Simulation summary

Compound & Space group & Case & experiment & Theory & Remark & Result \\
\hline
Ga$_{2}$AsSb & R3m & - & - & CHGNet 0.3.0 (machine-learned potential) & - & average volume per atom 26.6 Å³ per atom \\
NbTiTe$_{4}$ & P-6m2 & under 4 GPa & - & rev-vdW-DF2 & - & unit-cell parameter a 3.616 Å; lattice parameter c 13.22 Å; D$_{calc}$ 7.224 g/cm3; mean NN distance 2.764 Å; mean distance between the titanium site and the 6 closest atoms 2.746 Å \\
Sn3Si5 & P-43m & - & - & GFN1-xTB (tight binding) & - & average volume per atom 25.6 Å³ per atom \\
ordered Ba0.5Ca0.5ZrO3 & Pmm2 & - & - & SevenNet-l3i5 (machine-learned potential) & - & G$_{VRH}$ 58.55 GPa; E$_{VRH}$ 151.9 GPa; isotropic Poisson ratio (VRH) 0.297; polycrystalline longitudinal sound velocity 6.367 km/s; transverse sound velocity v$_{t}$ of the polycrystalline aggregate 3.419 km/s; elastic Debye temperature θ$_{D}$ 459.7 K \\
ReMoS$_{2}$Te$_{2}$ & P-6m2 & under 6 GPa & - & rev-vdW-DF2 & - & average volume per atom 20.1 Å³ per atom \\
alpha-WP$_{2}$ & - & ε$_{biax}$ = -1.5% in the (001) plane, all other strains zero & - & GGA-PBE & - & mean NN distance 2.373 Å; d$_{min}$(P–first shell) 2.172 Å; d$_{max}$ from P to its first coordination shell 2.763 Å \\
NiPdB$_{2}$ & Pmn2$_{1}$ & - & - & PET-OMat-S (machine-learned potential) & - & G$_{VRH}$ 54.46 GPa; E$_{VRH}$ 149.8 GPa; isotropic Poisson ratio (VRH) 0.376; polycrystalline longitudinal sound velocity 5.746 km/s; transverse sound velocity v$_{t}$ of the polycrystalline aggregate 2.565 km/s; elastic Debye temperature θ$_{D}$ 408.8 K \\
ZrNF & F-43m & +1% uniaxial deformation along [001] & - & GGA-PBEsol & - & D$_{calc}$ 5.992 g/cm3; mean NN distance 2.236 Å; d$_{min}$(F–first shell) 2.236 Å; d$_{max}$ from F to its first coordination shell 2.236 Å; average transverse strain -0.187 % \\
Sr2CuO3 & Immm & -0.8% biaxial strain in the (001) plane & - & PET-OMat-S (machine-learned potential) & - & strain energy 1.022 meV/atom; mean in-plane normal stress in the tension-positive convention -1.404 GPa \\
TaBiCa$_{2}$O$_{6}$ & I4/m & under 8 GPa & - & r2SCAN meta-GGA & - & effective mass of electrons 0.71 m₀ \\
MoW$_{2}$Si$_{6}$ & C222 & +1% uniaxial deformation along [001] & - & GGA-PBE & - & unit-cell parameter a 4.601 Å; b 7.976 Å; lattice parameter c 6.698 Å; D$_{calc}$ 8.541 g/cm3; mean NN distance 2.590 Å; d$_{min}$(Mo–first shell) 2.598 Å \\
Ni$_{4}$CoFe$_{5}$ & P2/m & -0.5% (001) biaxial strain & - & MEAM (force field) & - & average volume per atom 11.4 Å³ per atom \\
Li$_{2}$N$_{2}$S$_{3}$O$_{3}$ & C2 & +1% uniaxial deformation along [100] & - & DFT-LDA & - & unit-cell parameter a 9.300 Å; b 5.103 Å; lattice parameter c 6.204 Å; D$_{calc}$ 2.445 g/cm3; mean NN distance 1.529 Å; d$_{min}$(Li–first shell) 1.989 Å \\
AgCoO2 & P4/mmm & at 4 GPa & - & GGA-PBE & not the ground state & unit-cell parameter a 3.078 Å; lattice parameter c 4.688 Å; D$_{calc}$ 7.432 g/cm3; mean NN distance 2.177 Å; d$_{min}$(Ag–first shell) 2.177 Å; d$_{max}$ from Ag to its first coordination shell 2.344 Å \\
Zn3SSeTe & P3m1 & - & - & GGA-PBEsol & - & frequency of the lowest Γ-point optical mode (negative values denote imaginary frequencies) 41.46 cm⁻¹ \\
Ba$_{2}$OTe & P3m1 & - & Ba2OTe (P4/nmm): volume 31.49 Å³/atom (200 K, diffraction) & GGA-PBE & - & average volume per atom 40.4 Å³ per atom \\
Ge2SiC2 & R3m & - & - & PET-MAD-S 1.6 (machine-learned potential) & - & ΔH$_{f}$ 0.80 eV/atom \\
Li4YTaO6 & C2 & - & - & revPBE & - & effective mass of electrons 0.88 m₀ \\
Fe4N & Pm-3m & - & - & vdW-DF-C09 & - & theoretical E$_{gap}$ 0.00 eV \\
GeBi$_{2}$S$_{2}$Te$_{2}$ & - & freestanding sheet, uniaxial strain of +3.2% in the sheet plane, transverse to the shortest primitive vector & - & WC & doubtful & ionization potential 5.45 eV \\
InAlN2 & Cm & - & - & GGA-PBE & - & average volume per atom 13.1 Å³ per atom \\
sudovikovite (PtSe$_{2}$) & - & - & volume 20.18 Å³/atom (diffraction) & DFT-LDA & - & average volume per atom 19.2 Å³ per atom \\
Ga$_{3}$PAs$_{2}$ & P6$_{3}$mc & - & - & DFT-LDA & - & ΔH$_{f}$ -0.32 eV/atom \\
GaScMgC$_{2}$ & P-4m2 & - & - & DFT-LDA & doubtful: the gap is so narrow that the bands may be crossed or inverted & theoretical E$_{gap}$ 0.10 eV \\
TiAlPbLaO$_{6}$ & F-43m & - & - & HSE03 & - & theoretical E$_{gap}$ 3.60 eV \\
Sn$_{4}$S$_{5}$Se$_{3}$ & - & freestanding sheet, ε$_{biax}$ = +2.4% in plane & - & GGA-PBEsol & - & strain energy 10.98 meV/atom; mean in-plane stress (σ$_{xx}$ + σ$_{yy}$)/2 (negative in compression) 1.879 N/m \\
PbSiO$_{3}$ & Pm-3m & +0.8% (111) biaxial strain & unstrained PbSiO3 (P2/c): volume 14.93 Å³/atom (diffraction) & GGA-PBE & - & average volume per atom 10.7 Å³ per atom \\
SnGe$_{2}$N$_{4}$ & R3m & - & - & GGA-PBEsol & doubtful & directional harmonic mean hole mass ⟨1/m$_{h}$*⟩⁻¹ 1.155 m₀ \\
RuNbO4 & Cmmm & - & - & LAK & - & electronic density of states near the Fermi level (within about 0.2 eV) 0.538 states/eV per atom \\
ordered InGa0.5Al0.5O3 & R3 & - & - & GGA-PBE & - & unit-cell parameter a 5.257 Å; lattice parameter c 13.78 Å; D$_{calc}$ 6.377 g/cm3; mean NN distance 1.974 Å; d$_{min}$(Ga–first shell) 1.965 Å; d$_{max}$ from Ga to its first coordination shell 2.135 Å \\
TaI$_{4}$ & P4/mcc & - & - & r2SCAN meta-GGA & doubtful: it includes the strain energy of another functional's geometry & ΔH$_{f}$ -0.55 eV/atom \\
D022 Al$_{3}$Hf & I4/mmm & - & - & r2SCAN meta-GGA & - & theoretical E$_{gap}$ 0.00 eV \\